Compound  Space group  Case  Method  Remark  Result  measured
Cd1 Mg1 S5 Zn3  R3m, #160  -  r²SCANh  -  computed energy band gap 2.91 eV  -
SrAuSn  P63/mmc  -  r²SCAN+rVV10  -  enthalpy of formation -0.76 eV atom⁻¹  -
Ag3 In1 Sr2  Cm, #8  at 1 GPa  r²SCAN+SOC  -  density of states within about 0.2 eV of the Fermi energy 0.565 states/eV per atom  -
Ag2Cu4AsPS8  Pm  -  r2SCAN meta-GGA  -  enthalpy of formation -0.31 eV atom⁻¹  -
Ga1 Sn1 Sr2  Amm2, #38  -  SevenNet-l3i5 (machine-learned potential)  without LO-TO splitting  top zone-centre optical mode 126 cm^-1  -
Pt2Cu5Ni  I4/mmm  -1% biaxial strain in the (100) plane  r²SCAN+SOC  doubtful: the average over energy may be far from the value at the Fermi level itself, and can even change the other way  density of states within about 0.2 eV of the Fermi energy 0.706 states/eV per atom  -
Al1 Ir1 Li2 O4  P2/m, #10  -2% biaxial strain in the (100) plane  r2SCAN meta-GGA  -  maximum first-shell bond length around oxygen 2.244 Å; strain perpendicular to the (100) plane 1.166 %  -
RbCd4P2As  R-3m  +1.5% biaxial strain in the (0001) plane  r2SCAN meta-GGA  -  lattice parameter along the a axis 4.474 Å; unit-cell parameter c 36.73 Å; calculated density 5.259 g/cm^3; average distance from each atom to its closest neighbor 2.734 Å; shortest center-to-vertex distance in the P coordination polyhedron 2.569 Å; maximum first-shell bond length around phosphorus 2.621 Å  -
beta-trisilicon tetranitride  P63/m, #176  +1% uniaxial strain along [0001]  GFN1-xTB (tight binding)  -  volume per atom 11.4 Å^3/atom  unstrained Si3N4 (P63/m): volume 10.42 Å³/atom (diffraction)
B2 Ba2 Ca1 O2 Se4  P-1, #2  -  SevenNet-0+D3(BJ) (machine-learned potential)  -  enthalpy of formation -1.79 eV atom⁻¹  -
Mo1 Ni1  P4/mmm, #123  -  HISS  -  minimum optical phonon frequency ω_min at the Γ point (imaginary modes negative) 189.0 cm^-1  -
Ge1 Sb3  R-3m, #166  -  optB88-vdW  -  minimum optical phonon frequency ω_min at the Γ point (imaginary modes negative) 43.02 cm^-1  -